First-principles data

We ran PET-OMat-S+D3(BJ) (machine-learned potential) on ScInN2 (space group R-3m) and found that its cell volume per atom is 12.0 Å3/atom.
We ran LDA on K4ZnAs2 (space group R-3m) and found that its cell volume per atom is 33.6 Å3/atom. When it is measured, the volume is 36.67 Å³/atom (293 K, diffraction).
When NbC2 (space group P6/mmm) is calculated with PBEsol, the cell volume per atom is 8.8 Å3/atom.
We ran r2SCAN on 3C-SiC (space group F-43m) (at 5 GPa) and found that its cell volume per atom is 10.2 Å3/atom. Experiment gives SiC (F-43m) at ambient pressure a volume of 10.35 Å³/atom (diffraction).
When TiNiGe half-Heusler is calculated with PBEsol, the cell volume per atom is 14.6 Å3/atom.
We ran r2SCAN on TiTaCo6 (space group P-6m2) and found that its cell volume per atom is 11.4 Å3/atom.
We ran r2SCAN+rVV10 on Al2NP (space group R3m) (-2.4% biaxial strain in the (0001) plane) and found that its cell volume per atom is 14.4 Å3/atom.
When VO (space group Pm-3m) is calculated with LDA, the cell volume per atom is 9.5 Å3/atom. As measured, VO (Fm-3m) has a volume of 8.57 Å³/atom (diffraction).
We ran r2SCAN on Li2ZrN2 (space group P-3m1) (biaxially strained by -0.8% in the (0001) plane) and found that its cell volume per atom is 10.0 Å3/atom.
When rock-salt SrSe (space group Fm-3m) is calculated with PBEsol, the cell volume per atom is 29.9 Å3/atom. Experimentally, it has a volume of 30.23 Å³/atom (diffraction).
When beta-Sn (space group I41/amd) (-1% biaxial strain in the (001) plane) is calculated with r2SCAN, the cell volume per atom is 27.2 Å3/atom. In experiments on unstrained Sn (I41/amd), the volume is 27.06 Å³/atom (298 K, diffraction).
When cubic BaCl2 (at a pressure of 4 GPa) is calculated with LDA, the cell volume per atom is 27.9 Å3/atom. When BaCl2 (Fm-3m) at ambient pressure is measured, the volume is 32.95 Å³/atom (diffraction).
When NiCuSn (space group P3m1) is calculated with r2SCAN, the cell volume per atom is 15.6 Å3/atom.
We ran PBEsol on Li4Zn4As3P (space group P-43m) and found that its cell volume per atom is 16.5 Å3/atom.
When B2 TiRu (space group Pm-3m) is calculated with optB88-vdW, the cell volume per atom is 14.6 Å3/atom. Measurements on it find a volume of 14.47 Å³/atom (diffraction).
We ran EAM (force field) on α-W and found that its cell volume per atom is 15.5 Å3/atom. Experimentally, it has a volume of 15.85 Å³/atom (298 K, diffraction).
When D022 TiAl3 is calculated with PBE+SOC, the cell volume per atom is 15.9 Å3/atom.
We ran Stillinger-Weber (force field) on wurtzite ZnTe (space group P6_3mc) and found that its cell volume per atom is 28.4 Å3/atom. Measurements on it find a volume of 27.59 Å³/atom (diffraction).
When AgIn3 (space group P-3m1) is calculated with r2SCAN, the cell volume per atom is 23.7 Å3/atom.
When La6AlInN2 (space group Fm-3m) is calculated with PBE, the cell volume per atom is 26.9 Å3/atom.
We ran PBE+U on NaInO2 (space group R-3m) and found that its cell volume per atom is 16.0 Å3/atom.
We ran PET-OMAD-S (machine-learned potential) on TaP2 (space group C2/m) and found that its cell volume per atom is 15.6 Å3/atom.
We ran PBEsol on TaMoN (space group R3m) and found that its cell volume per atom is 12.5 Å3/atom. Experimentally, TaMoN (P4/nmm) has a volume of 12.34 Å³/atom (diffraction).
When rock-salt PbSe (space group Fm-3m) (at a pressure of 6 GPa) is calculated with GFN1-xTB (tight binding), the cell volume per atom is 24.6 Å3/atom. Measurements on PbSe (Fm-3m) at ambient pressure find a volume of 28.45 Å³/atom (120 K, diffraction).